First-principles data

Fe9CoPd2 (P4/mmm), +1.5% biaxial strain in the (001) plane | PET-OMat-S (machine-learned potential) | V/N 13 Å3/atom
Au4SnSiSb4 (Amm2) | PBEsol | V/N 23 Å3/atom
cubic IrInAs (F-43m) | PBE | V/N 20 Å3/atom
β-MgH₂ (Pa-3) | PBE | V/N 9 Å3/atom; vs experimental value: MgH2 (P42/mnm): volume 10.27 Å³/atom (diffraction)